Crystal & Space group & Case & experiment & Method & V/N [A^3/atom] \\
\hline
AgMgSrSi$_{2}$ & I$\bar{4}$m2 & - & - & HSE06 & 21 \\
ordered Cd$_{0.25}$Hg$_{0.5}$Zn$_{0.25}$S & Amm2 & - & - & MACE-MPA-0 (machine-learned potential) & 25 \\
CuNi & Pm$\bar{3}$m & - & - & r2SCAN & 11 \\
RbSnP & R3m & - & - & LDA & 30 \\
Sn$_{6}$As$_{5}$P & Cm & - & - & r2SCAN+rVV10 & 28 \\
gudmundite (FeSbS) & - & - & volume 16.59 Å³/atom (diffraction) & PET-OMAD-S (machine-learned potential) & 16 \\
AlGa$_{2}$N$_{3}$ & I$\bar{4}$m2 & +0.8% uniaxial deformation along [110] & - & PBEsol & 11 \\
ordered CuIn$_{0.5}$Ga$_{0.5}$S$_{2}$ & I$\bar{4}$ & - & - & HSE06 & 20 \\
hexagonal Li3Sb & P63/mmc & - & volume 19.88 Å³/atom (diffraction) & PET-OMat-S (machine-learned potential) & 20 \\
PtPdBa$_{2}$H$_{8}$ & C2/m & - & - & HSE06 & 14 \\
Al$_{2}$V$_{6}$C & Immm & - & - & PBEsol & 13 \\
InGa2AlAsSb3 & Cm & - & - & PBEsol & 29 \\
ZnMg$_{2}$N$_{2}$ & I4/mmm & +2% uniaxial deformation along [100] & - & r2SCAN & 12 \\
CaS & P6$_{3}$/mmc & +1% uniaxial deformation along [11$\bar{2}$0] & unstrained CaS (Fm-3m): volume 23.03 Å³/atom (diffraction) & r2SCAN & 24 \\
Sn$_{2}$ZnY & P4/nmm & - & - & PBEsol & 22 \\
ScAgGa & P-6m2 & - & - & PET-MAD-S 1.6 (machine-learned potential) & 18 \\
Bi$_{2}$AgPt & P$\bar{3}$m1 & - & - & r2SCAN & 25 \\
AgCs$_{3}$O$_{2}$ & Ibam & - & - & vdW-DF-cx & 28 \\
CuIr$_{2}$Ti & I4/mmm & - & - & r2SCAN & 14 \\
CdI2-type HfS$_{2}$ & - & -3% uniaxial deformation along [11$\bar{2}$0] & - & rev-vdW-DF2 & 22 \\
GaCu$_{2}$CaGe & I4mm & - & - & PBEsol & 17 \\
ordered Ba$_{0.5}$Ca$_{0.5}$Te & P4/mmm & - & - & r2SCAN & 39 \\
ordered Cs$_{0.5}$Rb$_{1.5}$Te$_{0.5}$Se$_{0.5}$ & I2$_{1}$2$_{1}$2$_{1}$ & - & - & PBEsol & 47 \\
Mg2SeBr2 & P-3m1 & - & - & r2SCAN+D4 & 24 \\
CuAl & P6/mmm & +1.2% uniaxial deformation along [1$\bar{1}$00] & unstrained CuAl (C2/m): volume 14.03 Å³/atom (diffraction) & r2SCAN+D4 & 15 \\
B$_{4}$PAsSb$_{2}$ & R3m & - & - & r2SCAN & 15 \\
AuC$_{2}$N$_{3}$ & Cmcm & - & - & HSE06+D3 & 15 \\
Hf$_{3}$Te$_{2}$ & I4/mmm & - & - & optPBE-vdW & 26 \\
AlIr$_{3}$Ti$_{2}$ & P4/mmm & - & - & r2SCAN & 14 \\
CoMg$_{4}$ & I4/m & - & - & PBEsol & 18 \\
HfBC & P63/mmc & - & - & r2SCAN+D3(BJ)-ATM & 9 \\
ordered Sn$_{0.5}$Ge$_{0.25}$Si$_{0.25}$ & P$\bar{4}$m2 & - & - & r2SCAN & 28 \\